With PBEsol, we obtain for a (010) slab of marcasite-type FeSe₂ (5.8 Å thick film) (remark: doubtful) a calculated band gap of 0.00 eV. In experiments on bulk FeSe2 (Pnnm), the band gap is 0.9 eV.

Calculations on the (11-20) surface of Ga2AlN3 [P3m1] (7.9 Å film) with HSE06@PBE yield a calculated band gap of 3.01 eV. Experimentally, Ga2AlN3 (alloy, P63mc) has a band gap of 4.09 eV (film, photoluminescence peak).

Calculations on a (100) slab of Ca1 Sb2 [Cmcm, No. 63] (11.4 Å thick film) with PBEsol yield a calculated band gap of 0.00 eV. As measured, bulk Ca1 Sb2 (P21/m) has a band gap of 0 eV (a metal, no gap).

Calculations on Cd1 Mg2 O3 [Cm, No. 8] with RPBE yield a calculated band gap of 1.48 eV.

With PBE, we obtain for a sheet of alpha-SnO [P4/nmm] (1 layer) a calculated band gap of 3.05 eV. As measured, SnO (P4/nmm) has an optical gap of 4.2 eV (nanostructure, 1 layer, electron energy-loss onset).

Calculations on Bi1 Sb1 Sn1 Te4 [R3m, No. 160] with MS2 yield a calculated band gap of 0.26 eV.

With PBEsol, we obtain for the (001) surface of Mo [Im-3m] (11.0 Å film) a calculated band gap of 0.00 eV. Experiment gives bulk Mo (Im-3m) a band gap of 0 eV (a metal, no gap).

Calculations on YLuCl6 [C2] with HSE06@PBE yield a calculated band gap of 6.22 eV.